DFT results

- Ti₅Ge₃ (space group P3̄1m), point defect Sb_Ge, 1 in 18: BEEF-vdW substitution energy 0.72 eV
- CaLaAuZn (space group F-43m): PET-OMAD-S (machine-learned potential) volume 24.4 Å³ per atom
- Mn₂Se₃ (space group R3̄): MACE-MPA-0 (machine-learned potential) volume 20.9 Å³ per atom
- Hf₃Cu₄Si₂ (space group P6̄2m), point defect V_Cu× (9-fold site), 27-atom cell: r2SCAN mean outward shift of the defect site's first shell of neighbours -0.078 Å, largest shift of a host atom 0.248 Å
- ordered Na₀.₅Li₀.₅RuO₃ (space group C2): r2SCAN calculated band gap 0.00 eV
- CoNi (space group P6̄m2): LDA density of states within about 0.4 eV of the Fermi level 1.165 states/eV per atom, spin polarisation near the Fermi level -63.94 %, largest spin moment on one atom 1.612 μB, magnetocrystalline anisotropy (positive for an easy axis) 0.068 meV/atom, magnetocrystalline anisotropy per volume (positive for an easy axis) 1.056 MJ/m³, orbital moment of the most magnetic element 0.074 μB; vs lab value: Co0.5Ni0.5 (alloy, Fm-3m): magnetic anisotropy constant = -0.0108 MJ/m³ (293 K, K1; composition in %); CoNi (Fm-3m): ordered moment = 1.8 μB (for Co, neutron diffraction)
- Na2ZnSi2O6 (space group Fdd2): r²SCAN-L calculated widest gap near the Fermi level 4.255 eV, calculated gap between filled and empty levels 4.255 eV
- V₃GaN (space group Cmcm), point defect v_N×, 30-atom cell: r2SCAN density of states within about 0.4 eV of the Fermi level 0.706 states/eV per atom
- hexagonal YGaO₃ (space group P6₃cm), point defect P_O (site 3 of 4), 1 in 18: PBEsol net spin moment of the cell 1 μB, largest spin moment on one atom 0.260 μB
- Pt2Au2Cu3 (space group P-1), (100) surface, 8.1 Å film: LDA density of states within about 0.2 eV of the Fermi level 0.561 states/eV per atom
- CaPbSn₂Te₂S₂ (space group Imma): MACE-MPA-0 (machine-learned potential) formation energy -0.68 eV per atom
- Mg₂Sc₆N (space group Fm3̄m), point defect V_N×, 36-atom cell, from the pure elements: HSE06 (remark: doubtful: it includes the strain energy of another functional's geometry) formation energy 4.78 eV
- TiCo₂Al₂ (space group I4/mmm), point defect Nb_Ti, 1 in 5: PBEsol+SOC net spin moment of the cell 12.94 μB, largest spin moment on one atom 1.295 μB, largest orbital moment on one atom, in size 0.045 μB
- ZnTe (space group P6₄22), point defect Fe_Zn, 1 in 12: SevenNet-0 (machine-learned potential) substitution energy 1.32 eV
- LuScZrO₅ (space group Cmc2₁), point defect V_Lu×, 32-atom cell: r2SCAN net spin moment of the cell 3 μB, largest spin moment on one atom 0.752 μB
- Sc₆Fe₃Zn₃B₂C (space group C2/m): r2SCAN mean distance from C to its 2 nearest neighbours 1.815 Å, mean distance from B to its 2 nearest neighbours 1.877 Å
- La3Rh2NiSn3 (space group P-62m), (10-10) surface, 6.5 Å film: r2SCAN mean distance to the nearest neighbour 2.776 Å, distance between the film's outermost nuclei 5.118 Å, shortest distance between two atoms 2.654 Å
- Ti6VRh5 (space group C2/m), Au substituting for Rh (next to 4 Rh, 8 Ti and 2 V), 1 in 15: r2SCAN density of states within about 0.4 eV of the Fermi level 0.882 states/eV per atom
- ZrSeTe (space group Cm), sheet, 1 layer: HSEsol calculated smallest direct gap 0.267 eV
- B2 CoAl, point defect Cd_Al, 1 in 16: rev-vdW-DF2 (remark: doubtful: it includes the strain energy of another functional's geometry) substitution energy 2.54 eV
- Sr₂CaAu (space group Pnma), (010) slab, 10.3 Å film: r²SCAN+SOC calculated band gap 0.00 eV
- TlHgCl₃ (space group Pnma), (010) slab, 8.6 Å film: HSE06 calculated band gap 3.94 eV; vs lab value: bulk TlHgCl3 (Pnma): band gap = 2.74 eV (single crystal, 292 K, optical absorption edge)
- ScZrRh₆ (space group P4/mmm): HSE06 density of states within about 0.4 eV of the Fermi level 0.606 states/eV per atom
- Cu3AsSe4 (space group I-42m), Mg substituting for As, 1 in 4: HSE06 density of states within about 0.4 eV of the Fermi level 0.297 states/eV per atom
- Cs₂PoAt₆ (space group Fm3̄m), (111) slab, 20.7 Å film: r²SCAN+D3(BJ) electron affinity 4.24 eV
- TiTaMo₂ (space group P4/mmm), point defect Nb_Ta, 1 in 8: HSE06 density of states within about 0.4 eV of the Fermi level 1.028 states/eV per atom
- Na₃VO₃S (space group R3c), point defect Si_V, 1 in 4: r2SCAN lattice constant a 8.526 Å, lattice constant c 11.96 Å, mean distance from the doped site to its 3 nearest neighbours 1.616 Å, change in volume per atom -0.820 %
- ZrVSnSe6 (space group Cm): LDA magnetic moment 0.10 μB per atom
- Al3B2As5 (space group Imm2): PET-OMat-S+D3(BJ) (machine-learned potential) lowest optical phonon at the zone centre (negative if imaginary) 74.92 cm⁻¹
- KRhSeS (space group C2/m): PBEsol (remark: doubtful) mean electronic relative permittivity 10.95, long-wavelength refractive index (mean over directions) 3.309
- CaLa₂CoO₆ (space group R3̄), point defect V_La×, 30-atom cell, from the pure elements: r2SCAN (remark: doubtful: the run may have ended in a false, metastable or unconverged electronic or spin state) formation energy 11.19 eV
- AuCuAl (space group Ama2), Pd substituting for Au, 1 in 12: PBEsol density of states within about 0.4 eV of the Fermi level 0.272 states/eV per atom